PbSnFe (Ima2) by MACE-MPA-0 (machine-learned potential) → volume 20.9 Å³/atom
Ga2Al4P3Sb3 (Pmm2) by PET-MAD-S 1.6 (machine-learned potential) → volume 24.6 Å³/atom
C16H6S6 (C2/c), at 0.5 GPa by HSE06+D3(BJ) → volume 12.1 Å³/atom [lab value: C16H6S6 (C2/c) at ambient pressure: volume = 12.73 Å³/atom (160 K, diffraction)]
SrAuGa6 (P4/mmm) by GGA-PBEsol → volume 19.8 Å³/atom
WMo3 (P2/m), +0.75% uniaxial strain along [001] by PET-OMat-S (machine-learned potential) → volume 15.9 Å³/atom
AlGa6PSb6 (Imm2), -2% biaxial strain in the (001) plane by r²SCAN → volume 26.9 Å³/atom
Sn2AuSb3 (Cc) by r²SCAN → volume 33.8 Å³/atom
B19 TiAu (Pmma) by EAM (force field) → volume 17.9 Å³/atom [lab value: TiAu (Pm-3m): volume = 17.23 Å³/atom (diffraction)]
La2Co2SiGeP2 (P21/m), no spin by GGA-PBEsol → volume 18.6 Å³/atom
Li2MgSiS4 (Aem2) by LDA → volume 19.5 Å³/atom
GaAl3BAs5 (R3m) by r²SCAN → volume 21.1 Å³/atom
Pt2NbSSe5 (P3m1), at 2 GPa by GFN1-xTB (tight binding) → volume 17.3 Å³/atom
Hf2SnGeO8 (Immm) by GGA-PBEsol → volume 11.6 Å³/atom
wurtzite CuH, +1.2% biaxial strain in the (0001) plane by GGA-PBEsol → volume 7.9 Å³/atom [lab value: unstrained CuH (P63mc): volume = 8.36 Å³/atom (diffraction)]
Ni6IrFe (P4/mmm) by r²SCAN (remark: doubtful) → volume 11.3 Å³/atom
Ba4Ni (Fdd2), -1% biaxial strain in the (001) plane by GGA-PBEsol → volume 47.3 Å³/atom
VO (F-43m) by revTPSS (remark: not the ground state) → volume 12.0 Å³/atom [lab value: VO (Fm-3m): volume = 8.74 Å³/atom (diffraction)]
TiGaInScO6 (R3) by GGA-PBEsol → volume 11.2 Å³/atom
GaAu3Ba (I4mm) by GGA-PBEsol → volume 22.7 Å³/atom
Au3Ba2YO6 (P4/mmm) by MACE-MPA-0 (machine-learned potential) → volume 17.7 Å³/atom
GaCuMg2Se4 (I-4), at 6 GPa by r²SCAN+D3(BJ) → volume 21.8 Å³/atom
ordered In0.5Ga0.5N (R3m) by SevenNet-0+D3(BJ) (machine-learned potential) → volume 13.6 Å³/atom
TaCu2 (Fd-3m) by GGA-PBEsol → volume 13.3 Å³/atom
Sn2NbPbO6 (P4mm) by r²SCAN → volume 14.6 Å³/atom
GaSc4YN6 (P2/m) by PET-MAD-S 1.6 (machine-learned potential) → volume 11.6 Å³/atom
PbHgMg4Se4Te2 (Cm), +3% biaxial strain in the (010) plane by HSE → volume 31.5 Å³/atom
In2CuNi2 (P-3m1), -3% biaxial strain in the (0001) plane by r²SCAN → volume 15.3 Å³/atom
VTi3N4 (Cmmm), -2.25% biaxial strain in the (001) plane by PET-OMAD-S (machine-learned potential) → volume 8.8 Å³/atom
CuV2 (Fmmm), +1.6% biaxial strain in the (001) plane by WC → volume 12.7 Å³/atom
Ag2ZnSiS4 (I-4), -3% biaxial strain in the (001) plane by GGA-PBEsol → volume 19.8 Å³/atom
Ge2SnSi3C6 (P1) by HSE → volume 12.0 Å³/atom
Nb4CoPt3Al4 (Pm), -0.8% uniaxial strain along [010] by GGA-PBEsol → volume 15.2 Å³/atom